According to r2SCAN+rVV10, rhombohedral tantalum ditelluride (TaTe2) (R3m) has a volume of 27.6 Å³/atom. Experiment gives TaTe2 (C2/m) a volume of 26.32 Å³/atom (diffraction).

At the DFT (r2SCAN) level, hexagonal Zr2Ti2C3As (P63/mmc) shows a volume of 13.2 Å³/atom.

At the DFT (r2SCAN) level, tetragonal nickel thorium oxide (Ni4Th3O4) (I4/mmm) shows a volume of 15.2 Å³/atom.

According to DFT (r2SCAN), hexagonal NaZr6Co2Ni2As7 (P-6m2) has a volume of 18.5 Å³/atom.

According to DFT (r2SCAN), rhombohedral cesium potassium silicide (CsKSi2) (R3) has a volume of 35.7 Å³/atom.

According to r2SCAN+rVV10, tetragonal CdAl2SiSb4 (I-42m) has a volume of 29.5 Å³/atom.

According to hybrid DFT (HSE06), orthorhombic strontium hydrogen phosphate (SrHPO4) (P212121) has a volume of 12.2 Å³/atom.

According to r2SCANh, monoclinic zinc uranate (ZnUO4) (P21/c) has a volume of 13.1 Å³/atom.

According to r2SCAN+rVV10, ThW6Se6S2 (R-3) has a volume of 20.0 Å³/atom.

At the DFT (r2SCAN) level, NbRh3Pd2 (R3m) shows a volume of 14.6 Å³/atom.

At the DFT (r2SCAN) level, A15 niobium shows a volume of 18.5 Å³/atom. In the lab, Nb (Im-3m) shows a volume of 18.56 Å³/atom (diffraction).

At the HSE06+D3 level, monoclinic PbMgGa2O4(OH)4 (Pm) shows a volume of 8.9 Å³/atom.

At the DFT (r2SCAN) level, NdNiAl (P-62m) shows a volume of 19.3 Å³/atom.

At the r2SCAN+rVV10 level, trigonal CdIn2As2Te (P3m1) shows a volume of 30.1 Å³/atom.

At the DFT (r2SCAN) level, triclinic Na8Ba3SrMg4(PO4)8 (P-1) shows a volume of 12.0 Å³/atom.

According to r2SCAN+rVV10, trigonal platinum boride (Pt2B) (P-3m1) has a volume of 13.0 Å³/atom.

At the DFT (r2SCAN) level, MgWO4·H2O (Pnma) shows a volume of 11.8 Å³/atom.

At the DFT (r2SCAN) level, SnGe9 (P-1) shows a volume of 24.0 Å³/atom.

At the DFT (r2SCAN) level, orthorhombic tantalum tungsten carbide (Ta2WC2) (Pnma) shows a volume of 12.3 Å³/atom.

According to r2SCAN+U, rhombohedral aluminum vanadium oxide (AlVO3) (R-3) has a volume of 9.3 Å³/atom.

According to DFT (r2SCAN), cubic Laves phase LuCo2 (Fd-3m) has a volume of 14.6 Å³/atom. In the lab, LuCo2 (Fd-3m) shows a volume of 15.06 Å³/atom (diffraction).

At the DFT (r2SCAN) level, rhombohedral HfP2S6 (R3) shows a volume of 24.8 Å³/atom.

At the hybrid DFT (HSE06) level, α-magnesium pyrovanadate (P21/c) shows a volume of 11.7 Å³/atom. Measurements on it find a volume of 11.74 Å³/atom (diffraction).

At the DFT (r2SCAN) level, tetragonal molybdenum gallium silicide (Mo3GaSi5) (I4mm) shows a volume of 13.7 Å³/atom.

According to r2SCANh, monoclinic silver iridium sulfide (AgIrS2) (P21/m) has a volume of 19.5 Å³/atom.

According to hybrid DFT (HSE06), orthorhombic scandium vanadium oxide (Sc2V5O8) (Immm) has a volume of 10.7 Å³/atom.

According to r2SCAN+rVV10, monoclinic lithium magnesium indium oxide (Li2Mg5In2O9) (Cm) has a volume of 9.8 Å³/atom.

According to hybrid DFT (HSE06), monoclinic titanium tin oxide (Ti2SnO6) (C2/m) has a volume of 11.6 Å³/atom.

At the DFT (r2SCAN) level, orthorhombic niobium iridium boride (Nb6Ir2B9) (Fmmm) shows a volume of 10.7 Å³/atom.

According to r2SCAN+rVV10, monoclinic Cs2Cu2TiGeO6 (Cm) has a volume of 19.6 Å³/atom.

According to r2SCAN+rVV10, tetragonal strontium bismuth telluride (Sr4Bi2Te) (I-42d) has a volume of 36.3 Å³/atom.

According to r2SCAN+rVV10, tetragonal CdIn2GeN4 (P-42m) has a volume of 14.2 Å³/atom.